First-principles data

1. GaHg2AgSe4 in I-42m, neutral V_{Ag} defect: r²SCAN vacancy-induced change in total magnetic moment 0.00 Bohr magnetons
2. MoRu3 in P63/mmc, neutral Ru vacancy: r²SCAN with the RPA's correction vacancy formation energy for the most electronegative species with RPA correction 2.97 eV
3. Pb2Pd2Ca3 in Pbcm: HSE06 calculated VBM–CBM gap 0.00 eV
4. Ti2ZrO in Cmmm: r²SCAN+rVV10 volume 14.7 Å3/atom
5. Zr4Sr4O11 in Pm: HSE06 calculated VBM–CBM gap 0.74 eV
6. ScZn2SbO6 (01-12) in R3: r²SCAN (remark: may be polar) surface energy per unit area 1.52 J/m²
7. ordered TiGe0.25Si1.75 (2-13) in P-1: r²SCAN surface energy per unit area 1.57 J/m²
8. ordered Hg0.25Zn0.75S in Pmn2_1: r²SCANh net magnetic moment μ 0.00 μB per atom
9. GaCdSbS in Pca2_1: HSE06+D3 calculated VBM–CBM gap 1.55 eV
10. Al3AgAs2Te2 in P-4m2: HSE06 lowest formation energy of an A_B + B_A antisite defect pair 1.00 eV
11. CaTeO3 in P21, (100) surface: G₀W₀@r²SCAN, with the vacuum from r²SCAN G0W0 electron affinity of the most stable surface 1.93 eV, ionisation energy of the most stable surface (G₀W₀) 7.48 eV
12. luzonite Ga3AlAs4 in P-43m: HSE06 calculated VBM–CBM gap 1.75 eV; vs experiment: Ga0.75Al0.25As (alloy, F-43m): band gap 1.81 eV (film, 300 K, direct, reflectivity)
13. RhFe3 in P6_3/mmc: r²SCAN net magnetic moment μ 2.41 μB per atom; vs experiment: Fe0.75Rh0.25 (alloy): saturation moment per atom 2.39 μB (0 K)
14. NiYBa (010) in Cmcm: RPBE H adsorption energy (RPBE) -0.62 eV, DFT-RPBE CH3 adsorption energy 0.47 eV, RPBE ΔΔE_ads (H − CH3) -1.09 eV
15. ordered PbSe0.5S0.5 in R-3m: a search for surface states (r²SCAN+rVV10) calculated band gap of the surface at the semilocal level 0.57 eV
16. HgPt15Si24 in P3m1: r²SCAN volume 16.2 Å3/atom
17. cubic TiSrO3 (211) in Pm-3m: r²SCAN+rVV10 surface energy per unit area 1.48 J/m²
18. Rb3CuO2 in P21/c: r²SCAN bulk elastic modulus 29 GPa
19. KSbS2 in C2/c: r²SCAN+rVV10 calculated VBM–CBM gap 1.70 eV; vs experiment: band gap 1.67 eV (polycrystal, 300 K, database entry flagged as not calculated)
20. GaSc5Te4 in I4/m: r²SCAN+rVV10 calculated VBM–CBM gap 0.00 eV
21. Ga2SiTe (110) in I-42d: band alignment in G0W0 (on r²SCAN's bands) quasiparticle ionisation energy (IE) from G_0W_0 5.56 eV, G0W0 electron affinity 4.01 eV, G0W0 driving force for photocatalytic hydrogen evolution at pH 7 0.02 eV, G0W0 driving force for oxygen evolution at pH 7 0.30 eV, limiting driving force for water splitting at pH 7 on the most stable surface (G0W0) 0.02 eV
22. Co4MgScB4 in I4_1/amd, spin-unpolarized: r²SCAN volume 9.8 Å3/atom
23. 8H-ZnS (11-21) in P6_3mc: r²SCAN surface energy per unit area 0.64 J/m²
24. AgPd3Ho4As4 (013) in Pm: r²SCAN surface energy per unit area 1.16 J/m²